w-aluminum nitride, biaxial ε_∥ = -1.6%, (10-10) plane | DFT-PBEsol (remark: without LO-TO splitting) | highest phonon wavenumber at q = 0 (without LO–TO splitting) 731 1/cm; vs experiment: AlN (F-43m): highest zone-centre phonon = 646 cm⁻¹ (film, infrared spectroscopic ellipsometry)
TaAl in R-3m | DFT-PBE | V/N 17.4 A^3/atom
PbZrO3 in P4mm, on the lattice of PbTiO3 | WC (remark: without LO-TO splitting) | highest phonon wavenumber at q = 0 (without LO–TO splitting) 774 1/cm
TiAl3 in I4/mmm, on the lattice of VAl3 | DFT-r2SCAN | density of states N(E) averaged over approximately E_F ± 0.2 eV 0.400 states/eV per atom | average v_F 4.925 10⁵ m/s
ordered Sc0.8Al0.2N in C2/m, #12, biaxial ε_∥ = -1.5%, (010) plane | DFT-PBE | first-shell Al bond distance (max.) 2.147 Å | (010) out-of-plane strain 0.726 %
Ti3WIrCu5 in Amm2, #38, at p = 4 GPa | DFT-r2SCAN | density of states N(E) averaged over approximately E_F ± 0.2 eV 0.624 states/eV per atom
VTaO4 in Cmmm, #65 | DFT-PBEsol | cell parameter a 6.556 Å | lattice constant b 6.659 Å | cell length c 2.996 Å | density ρ 7.513 g/cm^3 | mean distance to the closest neighbouring atom 1.987 Å
Pb3Hf2TiO9 in P4/mmm, #123 | DFT-r2SCAN | cell parameter a 4.075 Å | cell length c 12.13 Å | density ρ 9.650 g/cm^3 | mean distance to the closest neighbouring atom 2.170 Å
Ag in Fm-3m | DFT-PBE | density of states N(E) averaged over approximately E_F ± 0.2 eV 0.255 states/eV per atom | average v_F 14.42 10⁵ m/s
Au3CuSn4 in P-3m1, +0.8% uniaxial strain along [1-100] | DFT-PBEsol | mean strain normal to the load axis -0.312 %
In6PNAs4 in Pmm2, #25, biaxial ε_∥ = -2.4%, (001) plane | PET-OMat-S (machine-learned potential) | V/N 25.8 A^3/atom
ordered Mg0.75Zn0.25Se in R-3m, #166, under +6.75% shear between [0001] and [1-100] | DFT-PBEsol | E_strained − E_unstrained 11.85 meV atom⁻¹ | shear stress component 2.859 GPa
In2AlP2Sb in Imm2, #44, biaxial ε_∥ = -0.75%, (100) plane | DFT-PBEsol | first-shell In bond distance (max.) 2.748 Å | (100) out-of-plane strain 0.531 %
Sn5C4Ge in R3m | rev-vdW-DF2 | density of states N(E) averaged over approximately E_F ± 0.2 eV 0.194 states/eV per atom
silica in P6_222, #180, biaxial ε_∥ = +1.5%, (11-20) plane | non-SCC DFTB (tight binding) | V/N 13.2 A^3/atom; vs experiment: unstrained SiO2 (P6222): volume = 13.23 Å³/atom (diffraction)
Ti6IrAg in Pm-3, #200 | MACE-MPA-0 (machine-learned potential) | formation enthalpy -0.26 eV per atom
Na2YTe2F in Cmmm, #65 | WC | incompressibility 38 GPa
Cr2S2O9 in Fdd2, #43 | DFT-r2SCAN | magnetic moment 0.15 μB per atom
Cd3HgZn2Te6 in P3m1, at 4.5 GPa | DFT-PBE | cell parameter a 4.398 Å | cell length c 21.98 Å | density ρ 6.468 g/cm^3 | mean distance to the closest neighbouring atom 2.685 Å | smallest first-neighbour distance of tellurium 2.603 Å | first-shell Te bond distance (max.) 2.766 Å
HfSSe, freestanding sheet, ε = +3.2% along the shortest lattice translation, zero transverse strain | DFT-r2SCAN (remark: doubtful) | EA 4.85 eV
TlSe-type thallium indium disulfide in I4/mcm, #140, under +3% shear between [001] and [100] | GW (G₀W₀@PBEsol) | computed E_gap 1.64 eV; vs experiment: unstrained TlInS2 (C2/c): band gap = 2.2 eV (indirect)
diamond-cubic germanium in Fd-3m, #227 | DFT (LDA) | V/N 22.6 A^3/atom; vs experiment: volume = 22.64 Å³/atom (298 K, diffraction)
KVSe2 in R3m, #160 | DFT (LDA) | magnetic moment 0.50 μB per atom
Fe2PtB2 in Cmcm | DFT-PBE | formation enthalpy -0.27 eV per atom
titanium dioxide-II | DFT (LDA) | orientationally averaged effective hole mass (harmonic average) 1.436 mₑ; vs experiment: TiO2 (anatase, I41/amd): hole mass = 0.8 m_e (298 K)
Si2CGe in Pmm2, #25, under +6.75% shear between [100] and [001] | DFT-r2SCAN | density of states N(E) averaged over approximately E_F ± 0.2 eV 0.123 states/eV per atom
Cd5HgTe6 in P3m1, #156 | HSE06@PBE | computed E_gap 1.18 eV
Li2ThN2 in P-3, #147, at p = 6 GPa | DFT-PBEsol (remark: without LO-TO splitting) | highest phonon wavenumber at q = 0 (without LO–TO splitting) 596 1/cm
Na2TaNbO6 in R-3, -3% uniaxial strain along [0001], other dimensions held | DFT-PBE | E_strained − E_unstrained 9.482 meV atom⁻¹ | uniaxial tensile stress (negative in compression) -7.768 GPa
ReMoS4, freestanding sheet | MS2 | density of states N(E) averaged over approximately E_F ± 0.2 eV 0.477 states/eV per atom
ordered Sn0.25Si0.75 in R-3m, #166 | DFT (LDA) (remark: without LO-TO splitting) | highest phonon wavenumber at q = 0 (without LO–TO splitting) 508 1/cm
Li2TaNbO6 in R3, #146, uniaxial ε_[0001] = +3.6%, ε_⊥ = 0 | HSE06@PBE | computed minimum vertical band gap 5.408 eV